Calculated properties

Crystal	Space group	System	Theory	Volume per atom [Å^3/atom]	measured
hexagonal Mo₄SiC₂P	P6̄m2	-	PET-OMAD-S (machine-learned potential)	12.4	-
tetragonal LiAgAl₂Te₄	I4̄	-	HSE	30.4	-
trigonal LaCoPoO₆	P312	biaxial ε_∥ = +3%, (0001) plane	r²SCAN	14.0	-
tetragonal CaAg₂Cu₄	I4/mmm	-	r²SCAN	16.1	-
rhombohedral Ga₃Al₃B₂P₈	R3m	-	PET-MAD-S 1.6 (machine-learned potential)	18.1	-
LiLa2NbO6	P21/c	+0.5% biaxial strain in the (001) plane	MACE-MPA-0 (machine-learned potential)	13.3	-
monoclinic InAl₂GaBAs₅	Cm	biaxial ε_∥ = +1%, (001) plane	r²SCAN	22.0	-
tetragonal Ba₂IrO₄	I4/mmm	-	GGA-PBEsol	14.9	-
Ag2Ga2SSe3	C2	-	HSE	24.2	-
galena (PbS)	Fm-3m	-	GGA-PBEsol	25.7	volume 26.15 Å³/atom (diffraction)
Ti5SiMo2Ru4	I4/mmm	-	SevenNet-0 (machine-learned potential)	14.7	-
trigonal SrMgCu₂Zn₂	P3̄m1	-	HSE12s	20.5	-
monoclinic CaSbO₂Cl	P2₁/m	biaxial ε_∥ = +1%, (001) plane	r²SCAN	19.4	-
B1 indium(III) phosphide	-	biaxial ε_∥ = +0.5%, (110) plane	CHGNet 0.3.0 (machine-learned potential)	21.3	unstrained InP (F-43m): volume 25.41 Å³/atom (diffraction)
trigonal AlB₅N₆	P3m1	-	GGA-PBEsol	6.6	-
rhombohedral LaCu₂Si	R3̄m	-	HSE	18.8	-
cubic Sc₃InN₄	Pm3̄m	P = 5 GPa	MACE-MPA-0 (machine-learned potential)	11.5	-
ZrTiSi	P-62m	-	PET-OMat-S (machine-learned potential)	17.7	-
Rb2K3AgO2Te	Pmm2	-	GGA-PBEsol	30.8	-
tetragonal RuIn₂	P4/mmm	-	MACE-MPA-0 (machine-learned potential)	21.6	-
orthorhombic Sc₄Sb₂AsTe	Cmmm	-	HSE	24.0	-
alpha-silver aluminum oxide	-	-	LDA	10.6	AgAlO2 (P63/mmc): volume 11.09 Å³/atom (diffraction)
hexagonal nickel monoboride	P6₃/mmc	-	revTPSS	8.3	NiB (Cmcm): volume 8.02 Å³/atom (diffraction)
triclinic Ba₂Sr₂Ti₂Te₇Se	P1	-	GGA-PBEsol	34.2	-
cubic Zr₃Sn	Pm3̄m	-	GGA-PBEsol	21.5	Zr3Sn (Pm-3n): volume 22.31 Å³/atom (diffraction)
monoclinic Rb₂AuCuSe₂	C2/m	uniaxial strain ε = +2% along [100]	r²SCAN	34.6	-
monoclinic Zr₃Ti₆CN₂	C2/m	biaxial ε_∥ = +2.4%, (001) plane	TM	15.8	-
cubic cesium hexabromoselenate	Fm3̄m	-	r²SCAN	35.7	-
VPb2I6	C2/m	-	rVV10	39.8	-
rhombohedral Sr₂OS	R3̄m	-	HSEsol	21.3	-
tetragonal GaAl₃N₂Sb₂	P4̄m2	-	SCAN+rVV10	17.9	-
Co4Ni4AsP3	I4mm	at 2.5 GPa	PET-OMAD-S (machine-learned potential)	11.0	-